First-principles data

At the HSE06+D3 level, GdAlO₃ perovskite (Pnma) (remark: of the electrons alone, at long wavelengths) shows a refractive index of 1.98 and a birefringence of 0.0281. According to r2SCAN, Y3Ga5O12 (Ia-3d) (on the r2SCAN+D4 structure) (remark: of the electrons alone, at long wavelengths) has a refractive index of 1.96 and a birefringence of 0.000. When it is measured, the refractive index is 1.93 (single crystal, at 633 nm). At the B3LYP level, perovskite RbMnF₃ (Pm3̄m) (remark: of the electrons alone, at long wavelengths) shows a refractive index of 1.51 and a birefringence of 0.000. In the lab, it shows a refractive index of 1.483. According to r2SCAN+D3, brucite Mg(OH)2 (P-3m1) (remark: of the electrons alone, at long wavelengths) has a refractive index of 1.59 and a birefringence of 0.00359. Experimentally, Mg(OH)2 (P-3m1) has a refractive index of 1.56 (brucite, at 589.3 nm) and a size of the birefringence of 0.021 (brucite, single crystal, at 589 nm, maximum birefringence). According to HSE06, AlSb (F4̄3m) (remark: of the electrons alone, at long wavelengths) has a refractive index of 3.16 and a birefringence of 0.000. Experimentally, AlSb (F-43m) has a refractive index of 3.4 (approximate). According to PBE+D3, perovskite KCoF3 (Pm-3m) (remark: of the electrons alone, at long wavelengths) has a refractive index of 1.75 and a birefringence of 0.000. Measurements on it find a refractive index of 1.468 (powder, at 589 nm, grain immersion). According to HSEsol, spinel ZnGa₂O₄ (remark: of the electrons alone, at long wavelengths) has a refractive index of 1.91 and a birefringence of 0.000. Experimentally, it has a refractive index of 1.948 (spinel, single crystal, at 600 nm, ellipsometry). At the r2SCAN with independent particles and G0W0's gap, at long wavelengths level, X2-Y2SiO5 (C2/c) (on the r2SCAN structure) shows a refractive index of 1.74 and a birefringence of 0.0214. Measurements on it find a refractive index of 1.8 (at 420 nm, at emission peak wavelength). At the PBEsol+U level, CdCl2-type CoCl₂ (remark: of the electrons alone, at long wavelengths, on the crystal relaxed again in that) shows a refractive index of 1.89 and a birefringence of 0.322. As measured, it has a refractive index of 1.51 (at 630 nm). According to r2SCAN0, Sr(N3)2 (Fddd) (remark: of the electrons alone, at long wavelengths) has a refractive index of 1.65 and a birefringence of 0.341. At the PBEsol level, B2 CsI (r2SCAN+rVV10 optimized structure) (remark: on the structure from r²SCAN+rVV10, of the electrons alone, at long wavelengths) shows a refractive index of 1.86 and a birefringence of 0.000. In experiments on it, the refractive index is 1.84 (298 K, Na-activated). According to r2SCAN with independent particles and r2SCAN's gap, at 589 nm, ZrSiO4 (I41/amd) (on the r2SCAN structure) has a refractive index of 2.01 and a birefringence of 0.0646. When ZrSiO4 (I41/amd) is measured, the refractive index is 1.923 (zircon, white light) and the size of the birefringence is 0.059 (zircon, at 589 nm, high type). At the r2SCAN with independent particles and G0W0's gap, at 589 nm level, celestine (SrSO4) (Pnma) (on the r2SCAN structure) shows a refractive index of 1.61 and a birefringence of 0.0181. In experiments on it, the refractive index is 1.622 (celestine) and the size of the birefringence is 0.009 (celestine, at 589 nm, gamma minus alpha). At the B3LYP level, anglesite (PbSO₄) (Pnma) (remark: of the electrons alone, at long wavelengths) shows a refractive index of 1.79 and a birefringence of 0.0253. Experiment gives it a refractive index of 1.9 (anglesite, at 589 nm) and a size of the birefringence of 0.017 (anglesite, single crystal, at 589 nm). According to r2SCAN, calciotantite (CaTa₄O₁₁) (structure relaxed with r2SCAN+D4) (remark: of the electrons alone, at long wavelengths) has a refractive index of 2.18 and a birefringence of 0.0577. According to r2SCAN, alpha-BiNbO₄ (r2SCAN+rVV10 optimized structure) (remark: of the electrons alone, at long wavelengths) has a refractive index of 2.38 and a birefringence of 0.0923. According to r2SCAN0, ZnAl₂O₄ spinel (remark: of the electrons alone, at long wavelengths) has a refractive index of 1.74 and a birefringence of 0.000. When it is measured, the refractive index is 1.8 (gahnite, at 589 nm, approximate value). According to PBE0, NaCl-type SrS (remark: of the electrons alone, at long wavelengths) has a refractive index of 2.04 and a birefringence of 0.000. In experiments on it, the refractive index is 2.107 (at 589 nm, tabulated sodium D-line value). At the revPBE level, HgSb4S8 (C2/c) (remark: it relaxed far from the starting structure; of the electrons alone, at long wavelengths) shows a refractive index of 2.26 and a birefringence of 0.899. At the HSEsol level, K₂Mo₃O₁₀ (C2/c) (remark: of the electrons alone, at long wavelengths) shows a refractive index of 1.73 and a birefringence of 0.0773. According to revPBE, alpha-GeSe (Pnma) (remark: it relaxed far from the starting structure; of the electrons alone, at long wavelengths) has a refractive index of 2.63 and a birefringence of 1.47. Experimentally, it has a refractive index of 4.25 (at 589 nm). At the r2SCAN level, montebrasite (LiAl(PO₄)(OH)) (r2SCAN+rVV10 optimized structure) (remark: of the electrons alone, at long wavelengths) shows a refractive index of 1.63 and a birefringence of 0.0292. As measured, LiAl(PO4)(OH) (P-1) has a refractive index of 1.636 (montebrasite, at 589 nm, greatest principal value). At the PBE0 level, LiBa4Ta3O12 (P63mc) (remark: of the electrons alone, at long wavelengths) shows a refractive index of 2.02 and a birefringence of 0.0586. According to r2SCAN+D3, α-CuN₃ (remark: of the electrons alone, at long wavelengths) has a refractive index of 2.50 and a birefringence of 0.974. At the r2SCAN level, NbSbO₄ (Pna2₁) (remark: of the electrons alone, at long wavelengths) shows a refractive index of 2.37 and a birefringence of 0.0374. In experiments on it, the refractive index is 2.4588 (stibiocolumbite, at 589 nm, greatest principal value, natural mineral, may contain Ta). At the HSE06 level, InBr (Cmcm) (r2SCAN+rVV10 optimized structure) (remark: on the structure from r²SCAN+rVV10, of the electrons alone, at long wavelengths) shows a refractive index of 2.67 and a birefringence of 0.338. At the r2SCANh level, rock-salt NaF (Fm-3m) (remark: of the electrons alone, at long wavelengths) shows a refractive index of 1.34 and a birefringence of 0.000. In experiments on it, the refractive index is 1.326 (single crystal, average index). According to revPBE+D3, rock-salt MgS (remark: of the electrons alone, at long wavelengths) has a refractive index of 2.31 and a birefringence of 0.000. Experimentally, it has a refractive index of 2.271 (B1, at 589 nm). At the B3LYP level, monoclinic GaTe (C2/m) (remark: it relaxed far from the starting structure; of the electrons alone, at long wavelengths) shows a refractive index of 2.23 and a birefringence of 0.952. According to BLYP, bixbyite Sc₂O₃ (remark: of the electrons alone, at long wavelengths) has a refractive index of 2.13 and a birefringence of 0.000. Measurements on it find a refractive index of 1.9943 (cubic, at 589 nm). At the HSE06+D3 level, Ca3ZrSi2O9 (P21/c) (remark: of the electrons alone, at long wavelengths) shows a refractive index of 1.73 and a birefringence of 0.0250. Measurements on it find a refractive index of 1.652 (baghdadite, at 589 nm, least principal value). At the HSE06+D3 level, rock-salt CsF (remark: of the electrons alone, at long wavelengths) shows a refractive index of 1.50 and a birefringence of 0.000. As measured, it has a refractive index of 1.478 (cubic, at 589 nm, 298 K).